DFT results

According to PBEsol, ferberite (FeWO4) (space group P2/c) has a V/N of 10.8 Å³/atom. Experimentally, it has a volume of 11.13 Å³/atom (diffraction).

According to r2SCAN+rVV10, Sr2Ag2Ga (space group C2/c) has a V/N of 26.0 Å³/atom.

At the HISS level, a (100)-oriented perovskite LaTiO3 surface (space group Pnma) (11.2 Å film) shows a calculated bandgap energy of 0.00 eV. When bulk LaTiO3 (orthorhombic perovskite, Pbnm, Pnma) is measured, the band gap is 0.2 eV.

At the r2SCAN level, S substituting for As in In2Ga4As3Sb3 (space group P31m) (1 in 9) shows a unit cell dimension a of 7.423 Å, a c of 6.981 Å, a mean dopant–neighbour distance over the 4 closest atoms of 2.598 Å and a relative change in volume per atom of 0.481 %.

According to r2SCAN, a (11-20)-oriented trigonal NaRhS2 surface (space group P-3m1) (7.2 Å film) has an E_surf of 1.09 J m-2.

According to MACE-MPA-0 (machine-learned potential), a (11-20)-oriented rhombohedral Tl2MnSnCl6 surface (space group R-3) (11.1 Å film) (remark: not the ground state) has an E_surf of 0.07 J m-2.

At the HSE06 level, the (010) surface of MgCdO2 (space group Pmmn) (9.0 Å film) shows an electron affinity (EA) of 2.98 eV.

At the r2SCAN level, the (010) surface of ZnBi2O4 (space group C2/m) (5.1 Å film) shows an E_surf of 0.75 J m-2.

At the HSE06 level, triclinic Ag4Tl4S6TeSe (space group P1) (remark: doubtful: it includes the strain energy of another functional's geometry) shows an enthalpy of mixing ΔH_mix from the C2 end members Ag2Tl2S3Se and Ag2Tl2S3Te of 1.508 meV per atom.

According to r2SCAN+SOC, a (001)-oriented orthorhombic Zr2MoGe6 surface (space group C222) (6.9 Å film) (remark: doubtful: it includes the strain energy of another functional's geometry) has an E_surf of 1.51 J m-2.

According to HSE06+D3(BJ), a 2D sheet of monoclinic PdTaF6 (space group C2/m) (1 layer) has a calculated bandgap energy of 0.00 eV.

According to PET-MAD-S 1.6 (machine-learned potential), a neutral Ru antisite on the Al site (Ru_Al) in hexagonal Hf6RuAl2 (space group P-62m) (27-atom cell, from the pure elements) has a defect formation enthalpy ΔHf of 0.47 eV.

According to HSE06, a (11-20)-oriented B4 MgS surface (18.1 Å film) has an average nearest-neighbor distance of 2.418 Å, a film thickness t from the outermost nuclear positions of 16.29 Å and a minimum interatomic distance of 2.354 Å.

According to r2SCAN, cubic Fe2CoGe (space group F-43m) has a density of states N(E) averaged over approximately EF ± 0.4 eV of 0.632 states/eV per atom, a spin polarization near EF of -35.60 % and a maximum atom-resolved spin moment of 2.812 Bohr magnetons.

According to SCAN, tetragonal Ca5GaGe2 (space group I4/mcm) (remark: doubtful: the average over energy may be far from the value at the Fermi level itself, and can even change the other way) has a density of states N(E) averaged over approximately EF ± 0.4 eV of 0.595 states/eV per atom.

At the HSEsol level, hexagonal Fe3Co7 (space group P-6m2) shows a density of states N(E) averaged over approximately EF ± 0.4 eV of 0.446 states/eV per atom, a spin polarization near EF of -50.65 % and a maximum atom-resolved spin moment of 3.171 Bohr magnetons.

At the SOGGA level, the (10-10) surface of Y3AsS2 (space group P-3m1) (10.2 Å film) shows a density of states N(E) averaged over approximately EF ± 0.2 eV of 0.515 states/eV per atom.

At the PET-OMat-S (machine-learned potential) level, the (100) surface of TlPbBr3 (space group Cmcm) (8.7 Å film) shows an E_surf of 0.14 J m-2.

According to PBEsol, W on the Mo site (W_Mo) in trigonal MoCu2Al6 (space group P-3m1) (1 in 4) has a ΔE_sub of 0.65 eV.

At the TASK level, As on the S site (As_S) (site 5 of 6) in trigonal HfZrPtS6 (space group P3m1) (1 in 24) shows a total spin magnetic moment of the cell of 0.981 Bohr magnetons and a maximum atom-resolved spin moment of 0.191 Bohr magnetons.

According to MS0, Se on the S site (Se_S) in a sheet of ZrS2 (3.12% Se) has a VBM depth below vacuum of 6.78 eV.

According to HSE06, laitakarite (Bi4Se3) (space group R-3m) has a calculated E_LUMO − E_HOMO of 0.000 eV.

At the r2SCAN+SOC level, Te substituting for Se in La5CSe4 (space group I4) (1 in 12) shows a density of states N(E) averaged over approximately EF ± 0.4 eV of 0.465 states/eV per atom.

According to PBEsol, a (100)-oriented film of Pd2AuIn2 (about 11 Å thick (on the ordered crystal's own axes), with Sb for the outermost In) has a work function Φ of 4.64 eV.

According to PET-OMat-S (machine-learned potential), tetragonal Sc3Ir2Ni (space group P4/mmm) (remark: without LO-TO splitting) has a top zone-centre optical mode of 329 1/cm.

According to r2SCAN, a (010)-oriented orthorhombic In5Ge surface (space group Cmmm) (8.2 Å film) has an average nearest-neighbor distance of 3.104 Å, a film thickness t from the outermost nuclear positions of 5.435 Å and a minimum interatomic distance of 3.017 Å.

At the MS-B86bl level, Zr3Hf3GeSi2 (space group P-62m) (remark: doubtful: it includes the strain energy of another functional's geometry) shows a ΔEf of -0.72 eV atom⁻¹.

According to r2SCAN, Zn3Al (space group P4/mmm) has a unit cell dimension a of 2.779 Å and a c of 7.683 Å.

At the r2SCAN level, monoclinic Ag4Cu3 (space group C2/m) shows a ΔEf of 0.08 eV atom⁻¹.

According to PBEsol, Al on the Ti site (Al_Ti) in a sheet of HfTi2Te6 (1 in 8) (remark: doubtful: it includes the strain energy of another functional's geometry) has a ΔE_sub of 1.45 eV.

According to rVV10, triclinic TeSeF (space group P-1) has a ΔEf of -0.83 eV atom⁻¹.

According to PET-OMat-S (machine-learned potential), Al on the Mg site (Al_Mg) (site 1 of 2) in monoclinic MgCd2ZnO4 (space group Cm) (1 in 4) has a ΔE_sub of -1.00 eV.